Calculated properties

ordered In0.5Ga0.5N [Pmc21], uniaxial [001] strain of -0.5% by PET-MAD-S 1.6+D3(BJ) (machine-learned potential) → volume 13.2 Å³ per atom
ordered Ge0.5Sn0.5O2 [P21/c], (001) in-plane biaxial strain of -0.8% by rigid-ion Morse (force field) (remark: without LO-TO splitting) → top optical phonon 932 cm⁻¹
orthorhombic ZnSiN2 [Pna21], uniaxial [010] strain of -1.5% by PBE+D3(BJ) → energy relative to the unstrained cell 2.067 meV/atom, uniaxial stress, positive in tension -4.296 GPa
RhCo3 [P-6m2], +1.2% uniaxial strain along [0001] by PBEsol → density of states within about 0.4 eV of the Fermi level 1.147 states/eV per atom, largest spin moment on one atom 1.625 μB, energy relative to the unstrained cell 1.806 meV/atom, uniaxial stress, positive in tension 4.431 GPa
tetragonal perovskite SrSnO3, at a pressure of 2.5 GPa by PBEsol → volume 13.1 Å³ per atom [measured: SrSnO3 (Pnma) at ambient pressure: volume = 13.07 Å³/atom (diffraction)]
Fe2Pt3Ni3 [P4mm] by PBEsol → computed band gap 0.00 eV
HfZrNb2O8 [Pmm2] by PBEsol → density 7.602 g/cm³, mean distance to the nearest neighbour 2.048 Å, lattice constant a 3.553 Å, lattice constant b 7.085 Å, lattice constant c 5.063 Å, mean distance from the Nb site to its 4 nearest neighbours 2.042 Å
TiVO4 [P-421m], uniaxial [110] strain of -1% by PBEsol → mean transverse strain 0.182 %